{"compound": "ordered Ga0.5Al0.5N", "space_group": "P3m1, No. 156", "method": "r2SCAN", "lattice thermal conductivity along a at 300 K by the Boltzmann equation in r2SCAN [W/(m K)]": 213.18, "lattice thermal conductivity along b at 300 K by the Boltzmann equation in r2SCAN [W/(m K)]": 213.18, "lattice thermal conductivity along c at 300 K by the Boltzmann equation in r2SCAN [W/(m K)]": 132.65, "free path beyond which half of the heat is carried at 300 K by the Boltzmann equation in r2SCAN [nm]": 527.8, "mean lattice thermal conductivity with one isotope of each element at 300 K by the Boltzmann equation in r2SCAN [W/(m K)]": 199.78, "share of the heat-carrying phonons' scattering that is by four-phonon collisions at 300 K by the Boltzmann equation in r2SCAN [%]": 2.7}
{"compound": "ordered Zr0.5Ti0.5Pt3", "space_group": "P6_3/mmc, No. 194", "method": "r2SCAN", "spin polarisation of the current, negative for the minority spin [%]": 0.00, "lowest plasma frequency of any direction [eV]": 1.37, "highest plasma frequency of any direction [eV]": 2.42, "resistivity times mean free path [10⁻¹⁶ Ω m²]": 75.0, "resistivity times mean free path, along the best axis [10⁻¹⁶ Ω m²]": 38.7, "resistivity times mean free path, along the worst axis [10⁻¹⁶ Ω m²]": 141.4}
{"compound": "SrFeTeO6", "space_group": "C2, No. 5", "method": "r2SCAN", "remark": "with a line 84% as strong at 243 cm⁻¹", "frequency of the strongest infrared line [cm⁻¹]": 515}
{"compound": "Hf3Nb2B6", "space_group": "Cmmm, No. 65", "method": "r2SCAN", "volume [Å³/atom]": 12}
{"compound": "B20 MnSi", "space_group": "P213", "method": "r2SCAN", "largest atomic moment [μB]": 2.19, "magnetisation [T]": 1.00, "size of the spin polarisation at Fermi level [%]": 67, "lead of parallel spins over the best other order [meV per magnetic atom]": 59, "experiment": "ordered moment 0.4 μB (cubic B20, for Mn, helimagnetic ordered state), saturation magnetisation 0.205 T (B20, bulk)"}
{"compound": "CuPt-ordered Ga0.5Al0.5As", "method": "r2SCAN with independent particles and HSE06's gap", "spread of the onset of absorption between polarisations [eV]": 0.08, "electronic permittivity by independent particles": 9.21, "limiting solar efficiency of a film 500 nm thick [%]": 25.4, "absorption coefficient at 589 nm [per μm]": 2.73}
{"compound": "La4Rh3Au", "space_group": "Pmm2, No. 25", "method": "r2SCAN", "bulk modulus [GPa]": 79}
{"compound": "NbMoS4", "space_group": "Pm", "method": "r2SCAN, from the optical spectrum", "plasma energy of the free electrons [eV]": 2.07}
{"compound": "ordered Mg0.75Zn0.25Se", "space_group": "Pmn2_1, No. 31", "system": "temperature: 300", "method": "r2SCAN", "lattice thermal conductivity in its best direction at 300 K by the Boltzmann equation in r2SCAN [W/(m K)]": 12.61, "mean lattice thermal conductivity with one isotope of each element at 300 K by the Boltzmann equation in r2SCAN [W/(m K)]": 13.02, "share of the heat-carrying phonons' scattering that is by four-phonon collisions at 300 K by the Boltzmann equation in r2SCAN [%]": 15.3, "free path beyond which half of the heat is carried at 300 K by the Boltzmann equation in r2SCAN [nm]": 127.0, "lattice thermal conductivity along a at 300 K by the Boltzmann equation in r2SCAN [W/(m K)]": 12.28, "lattice thermal conductivity along b at 300 K by the Boltzmann equation in r2SCAN [W/(m K)]": 12.08}
{"compound": "PtSbTe", "space_group": "P3m1, No. 156", "method": "rev-vdW-DF2", "volume [Å³/atom]": 25}
{"compound": "Ag2HgSiSeS3", "space_group": "Cm, No. 8", "method": "HSE06", "calculated least direct gap [eV]": 1.58}
{"compound": "ZnCo3Fe8O16", "space_group": "P-4m2, No. 115", "method": "r2SCAN+U", "bulk modulus [GPa]": 184}
{"compound": "LaIr2Zn4", "space_group": "I4/mmm, No. 139", "method": "r2SCAN", "density [g/cm³]": 11.43, "energy above competing phases [meV/atom]": 139, "cohesive energy [eV/atom]": 3.79, "states at Fermi level [per eV per atom]": 0.57}
{"compound": "LiBiPd2O4", "space_group": "P4/nmm, No. 129", "method": "r2SCAN", "lattice thermal conductivity in its best direction at 300 K by the Boltzmann equation in r2SCAN [W/(m K)]": 16.01}
{"compound": "Ba3Lu4O9", "space_group": "R3, No. 146", "method": "HSE06", "calculated least direct gap [eV]": 5.07, "density [g/cm³]": 8.03, "energy above competing phases [meV/atom]": -9, "experiment": "band gap 5.64 eV (powder, diffuse reflectance)"}
{"compound": "AlTaO4", "space_group": "C2/m", "method": "DD-RSH-CAM with spin-orbit coupling", "calculated band gap [eV]": 7.5}
{"compound": "AgHg2AlTe4", "space_group": "I-4, No. 82", "method": "r2SCAN+rVV10", "density [g/cm³]": 6.70, "energy above competing phases [meV/atom]": 5, "cohesive energy [eV/atom]": 2.56}
{"compound": "CaMg4Ag2", "space_group": "P4_2/mnm, No. 136", "method": "r2SCAN", "shear modulus [GPa]": 20, "Young's modulus [GPa]": 53}
{"compound": "LiCu2Ga4", "space_group": "P4/mmm, No. 123", "method": "r2SCAN", "shear modulus [GPa]": 45, "Young's modulus [GPa]": 113}
{"compound": "Li2EuGeSe4", "space_group": "I-42m, No. 121", "system": "temperature: 300", "method": "HSE06", "share of the heat-carrying phonons' scattering that is by four-phonon collisions at 300 K by the Boltzmann equation in HSE06 [%]": 10.5, "free path beyond which half of the heat is carried at 300 K by the Boltzmann equation in HSE06 [nm]": 14.5}
{"compound": "M′-type samarium tantalate", "method": "r2SCAN", "bulk modulus [GPa]": 163}
{"compound": "Pb15TiO17", "space_group": "Pmm2, No. 25", "method": "DD-RSH-CAM with spin-orbit coupling", "calculated band gap [eV]": 2.2}
{"compound": "Sr4As2O", "space_group": "I4/mmm", "method": "an optimally tuned hybrid (PBE-based)", "tuned share of exact exchange at short range [%]": 30.9, "spread of the Wannier function that it's tuned on [Å²]": 3.49}
{"compound": "DyTcFe", "space_group": "Imma, No. 74", "system": "(011) surface plane", "method": "r2SCAN", "work function [eV]": 2.7}